With HSE06+D3, we obtain for CsCd2Br5 (Cmmm) a theoretical E_g of 2.30 eV.
Calculations on BaH2SI2 (Pnma, orthorhombic) with hybrid DFT (HSE06) yield a theoretical E_g of 4.28 eV.
With GW (G₀W₀@r²SCAN), we obtain for Ba2BiTaO6 (R-3, rhombohedral) (start: r²SCAN) a theoretical E_g of 3.97 eV. In the lab, Ba2BiTaO6 (R-3) shows a band gap of 3.2 eV (film, 40 nm, optical absorption).
Calculations on potassium triborate (KB3O5) (Cm, monoclinic) with r²SCAN+rVV10 yield a theoretical E_g of 4.98 eV.
Calculations on Cs3Hg6Sn4F23 (C2/m, monoclinic) with hybrid DFT (HSE06) yield a theoretical E_g of 3.44 eV.
With DD-r²SCANH with spin-orbit coupling, we obtain for rubidium dibromoiodate (RbIBr2) (I4/mcm, tetragonal) a theoretical E_g of 2.96 eV.
With hybrid DFT (HSE06), we obtain for Li3YSb2 (P-3m1, trigonal) a theoretical E_g of 0.14 eV.
With DFT (r2SCAN), we obtain for CaGaSi (P63/mmc, hexagonal) a theoretical E_g of 0.00 eV. In the lab, CaGaSi (phase not stated) shows a band gap of 0 eV (a metal, no gap).
Calculations on KWO2N (Pbcm) (start: r²SCAN) with GW (G₀W₀@r²SCAN) yield a theoretical E_g of 4.38 eV.
Calculations on hexagonal cadmium(II) selenide with hybrid DFT (HSE06) yield a theoretical E_g of 1.58 eV. Experimentally, CdSe (P63mc) has a band gap of 1.73 eV (wurtzite, at Γ).
Calculations on phosphorus nitride dichloride (PNCl2) (Cmc21, orthorhombic) with hybrid DFT (HSE06) yield a theoretical E_g of 5.84 eV.
Calculations on TaBeB (P63/mmc, hexagonal) with DFT (r2SCAN) yield a theoretical E_g of 0.00 eV.
Calculations on LiMg4Au5Ge5 (I-4) with DFT (PBEsol) yield a theoretical E_g of 0.00 eV.
With GW (G₀W₀@r²SCAN), we obtain for Rb4Au3Cl (Im-3m, cubic) (start: r²SCAN) a theoretical E_g of 2.65 eV.
Calculations on InNbOF4 (P21/c, monoclinic) with hybrid DFT (HSE06) yield a theoretical E_g of 2.96 eV.
Calculations on Ba2HgWO6 (I-42m, tetragonal) with hybrid DFT (HSE06) yield a theoretical E_g of 3.89 eV.
With hybrid DFT (HSE06), we obtain for hexagonal lithium zinc antimonide (P63mc, hexagonal) a theoretical E_g of 1.04 eV.
With HSE06+D3, we obtain for MgZn(OH)4 (P-3m1, trigonal) a theoretical E_g of 5.23 eV.
Calculations on lead orthoarsenate (Pb3(AsO4)2) (P21/c, monoclinic) with r²SCAN+rVV10 yield a theoretical E_g of 3.87 eV.
With DFT (r2SCAN), we obtain for ThPaPt4 (I4mm, tetragonal) a theoretical E_g of 0.00 eV.
Calculations on WB2O6 (C2/c) with hybrid DFT (HSE06) yield a theoretical E_g of 3.87 eV.
With DFT (r2SCAN), we obtain for Be4Al3B4 (I4/mmm, tetragonal) a theoretical E_g of 0.00 eV.
With hybrid DFT (HSE06), we obtain for K2AgPdCl5 (P4/mmm) a theoretical E_g of 1.80 eV.
Calculations on GeSF2 (I-4m2) with an optimally tuned hybrid with spin-orbit coupling yield a theoretical E_g of 2.47 eV.
With DFT (r2SCAN), we obtain for Na2OsO4 (Cmmm, orthorhombic) a theoretical E_g of 0.34 eV.
Calculations on PbCd5Ti7O20 (P1, triclinic) with hybrid DFT (HSE06) yield a theoretical E_g of 3.02 eV.
Calculations on V3GeN (Cmcm, orthorhombic) with DFT (r2SCAN) yield a theoretical E_g of 0.00 eV.
Calculations on CsMgAuTe2 (I-4m2, tetragonal) with hybrid DFT (HSE06) yield a theoretical E_g of 1.81 eV.
With r²SCAN+rVV10, we obtain for scandium oxyiodide (ScOI) (C2/m, monoclinic) a theoretical E_g of 2.31 eV.
With hybrid DFT (HSE06), we obtain for Bi2In2Te3Se2 (R-3m, rhombohedral) a theoretical E_g of 0.62 eV.
Calculations on CaAlSiH (P3m1, trigonal) with hybrid DFT (HSE06) yield a theoretical E_g of 0.89 eV.
With hybrid DFT (HSE06), we obtain for Ca7F12 (P-1, triclinic) a theoretical E_g of 0.82 eV.